| Compound | Space group | Case | experiment | Theory | Remark | Result |
|---|---|---|---|---|---|---|
| ZrW2O8 | P-3m1 | sheet, 1 layer | - | rVV10 | - | ionization energy 9.0 eV |
| (0 0 1) orthorhombic dimagnesium silicate surface | Fddd | 10.8 Å thick layer | bulk Mg2SiO4 (forsterite, Pnma): band gap = 8.8 eV (298 K, approximate value) | HSE06 | - | calculated smallest direct gap 5.072 eV |
| Bi3SbS3Te3 | Cm | As substituting for S (next to 3 Bi), 1 in 9 | - | HSE06+D3(BJ) | - | calculated widest gap near the Fermi level 0.492 eV; calculated gap between filled and empty levels 0.000 eV |
| trigonal Sn₅Ge₇ | P3 | substitutional As impurity at the Ge site (next to 1 Ge and 3 Sn), 1 out of 21 | - | r2SCAN | - | density of states within about 0.4 eV of the Fermi level 0.182 states/eV per atom |
| rhombohedral Al₄GaAsSb₄ | R3m | substitutional Te impurity at the Sb site (site 3 of 4), 1 out of 28 | - | HSE06 | doubtful | substitution energy 0.0 eV |
| L21 GaCo₂Ti | - | substitutional Ru impurity at the Co site, 1 out of 16 | - | r2SCAN | doubtful | density of states within about 0.4 eV of the Fermi level 0.341 states/eV per atom; spin polarisation near the Fermi level 56.67 %; net spin moment of the cell 7.047 μB; largest spin moment on one atom 1.074 μB |
| orthorhombic IrSr₂O₃ | Immm | - | - | r2SCAN+D3(BJ) | - | formation energy -2.2 eV/atom |
| monoclinic GaBaP₂O₈ | C2/m | substitutional S impurity at the P site, 1 out of 8 | - | r2SCAN+D4 | doubtful: the average over energy may be far from the value at the Fermi level itself, and can even change the other way | density of states within about 0.4 eV of the Fermi level 0.595 states/eV per atom |
| (1 1 0) monoclinic BiTl₅Te₄ surface | C2/m | 8.8 Å thick layer | - | r2SCAN+SOC | doubtful: it includes the strain energy of another functional's geometry | surface energy 0.2 J/m2 |
| orthorhombic Fe₂Mn₃Ge₃ | Fmmm | - | - | PBEsol | - | formation energy -0.1 eV/atom |
| stannite HgCu₂SiTe₄ | I-42m | substitutional Pb impurity at the Cu site, 1 out of 10 | - | AM05 | - | calculated gap between filled and empty levels 0.000 eV |
| KZn2BO3Br2 | R32 | S substituting for O, 1 in 12 | undoped KZn2BO3Br2 (R32): optical gap = 5.93 eV (UV absorption) | DD-RSH-CAM | - | calculated widest gap near the Fermi level 7.053 eV; calculated gap between filled and empty levels 7.053 eV |
| Y3Sc5N8 | C2/m | C substituting for N (site 1 of 4), 1 in 16 | - | PBEsol | - | calculated gap between filled and empty levels 0.000 eV |
| CaCu2GeS4 | I-42m | - | - | r2SCAN+rVV10 | - | volume 20 Å³/atom |
| TiMo2Al | F-43m | (110) surface, 11.0 Å film | - | HSE06 | - | calculated band gap 0.0 eV |
| L12-ordered PtFe₃ | - | substitutional Ni impurity at the Pt site, 1 out of 8 | - | r2SCAN | - | substitution energy 0.8 eV |
| cubic FeLaBa₂O₆ | Fm-3m | substitutional Sc impurity at the La site, 1 out of 4 | - | r2SCAN | - | calculated widest gap near the Fermi level 0.709 eV; calculated gap between filled and empty levels 0.709 eV |
| orthorhombic MgSiPAs | I2₁2₁2₁ | - | - | LDA | - | mean electron effective mass 0.34 m_e |
| tetragonal TaTiC₂ | P4mm | substitutional Pb impurity at the Ta site (site 1 of 3), 1 out of 12 | - | TM | doubtful: it includes the strain energy of another functional's geometry | substitution energy 8.5 eV |
| (11-20) rhombohedral Ga₃In₂PSb₄ surface | R3m | 6.5 Å thick layer | - | r2SCAN | - | calculated band gap 0.5 eV |
| cubic AlIrV₆ | Pm-3 | neutral vanadium antisite on the Ir site, pure-element reservoirs, 32-atom supercell | - | optB88-vdW | doubtful: it includes the strain energy of another functional's geometry | formation energy 2.1 eV |
| (11-20) trigonal Zn₂CaBaGe₂ surface | P-3m1 | 4.3 Å thick layer | - | r2SCAN | doubtful: the average over energy may be far from the value at the Fermi level itself, and can even change the other way | density of states within about 0.2 eV of the Fermi level 0.236 states/eV per atom |
| monoclinic Au₂MgSrGe₂ | C2/m | substitutional Cu impurity at the Au site, 1 out of 8 | - | vdW-DF2 | - | density of states within about 0.4 eV of the Fermi level 0.397 states/eV per atom |
| hexagonal Ga₂Cu₃Sc | P6₃/mmc | neutral native Ga interstitial, pure-element reservoirs, 36-atom supercell | - | LDA | doubtful: it includes the strain energy of another functional's geometry | formation energy 0.6 eV |
| orthorhombic NiCu₃Te₂Se₂ | Cmm2 | - | - | AM05 | - | volume 21 Å³/atom |
| niobium trisulphide-I | P-1 | substitutional W impurity at the Nb site (site 2 of 2), 1 out of 8 | undoped NbS3 (P-1): band gap = 1.0 eV (photoconduction edge) | HSE06+D3(BJ) | - | calculated widest gap near the Fermi level 0.417 eV; calculated gap between filled and empty levels 0.000 eV |
| Ti5MoCu2 | I4/mmm | (100) surface, 4.4 Å film | - | HSE06 | doubtful: it includes the strain energy of another functional's geometry | surface energy 2.0 J/m2 |
| (0 0 1) A15 elemental iron surface | - | 7.2 Å thick layer | Fe (phase not stated): mean surface energy = 2.08 J/m² (at the melting point) | EAM (force field) | - | surface energy 2.2 J/m2 |
| hexagonal Ni₅Si | P-62m | substitutional Mn impurity at the Ni site (next to 9 Ni and 3 Si), 1 out of 30 | - | PBEsol | doubtful | net spin moment of the cell 5.332 μB |
| orthorhombic MgBa₂AsSb | Cmc2₁ | - | - | r2SCAN+rVV10+SOC | - | calculated band gap 1.1 eV |
| Co₇Nb₂ | - | slab model of the (001) surface, thickness ≈ 12 Å | - | WC | - | calculated band gap 0.0 eV |
| BaIrO3 | P63mc | (10-10) surface, 9.9 Å film | bulk BaIrO3 (9R, C2/m): optical gap = 0.15 eV (single crystal, approximate, gap opening below the 180 K magnetic transition) | r2SCAN+D3(BJ) | - | calculated band gap 0.0 eV |